Simulation summary

Crystal  Symmetry  System  experiment  Functional  Remark  Maximum zone-center phonon frequency (no LO-TO splitting) [1/cm]
AgZr3  I4/mmm  on the lattice of MgZr3  -  DFT-PBEsol  without LO-TO splitting  175
perovskite InLaO3  -  -  -  DFT-r2SCAN  without LO-TO splitting  611
Na2O6SiTe  #146  -  -  SevenNet-0 (machine-learned potential)  without LO-TO splitting  700
CuO3Ta  #167  -  -  N12  without LO-TO splitting  854
MoNi2Al  P4/mmm  -  -  BEEF-vdW  without LO-TO splitting  324
CuGaLaSc  #216  -  -  DFT-PBEsol  without LO-TO splitting  165
BaCdIn3  #119  +2% strain along the [100] axis, no transverse cell relaxation  -  PET-MAD-S 1.6 (machine-learned potential)  without LO-TO splitting  154
CuO2P2Y2Zn  #115  -  -  DFT-r2SCAN  without LO-TO splitting  548
Cd2Fe3Si  #166  (0001)-plane biaxial strain: +2.4%, cell clamped out of plane  -  DFT-HSE06  without LO-TO splitting  379
AlGa3P2Sb2  #35  uniaxially strained by +1.5% along [001]  -  DFT-r2SCAN  without LO-TO splitting  386
Hf4InRh  #123  -  -  DFT-PBEsol  without LO-TO splitting  168
ferroelectric LiNbO3  -  +2% (0001) biaxial strain  unstrained LiNbO3 (R-3): highest zone-centre phonon 738 cm⁻¹ (powder, Raman scattering)  DFT-r2SCAN  without LO-TO splitting  882